Calculated properties

HfZrTi2N4 (Cmmm) / PBE / cell volume per atom: 11 Å3/atom
BC8 Ge / r2SCAN / cell volume per atom: 21 Å3/atom [lab value: Ge (Fd-3m): volume = 22.64 Å³/atom (298 K, diffraction)]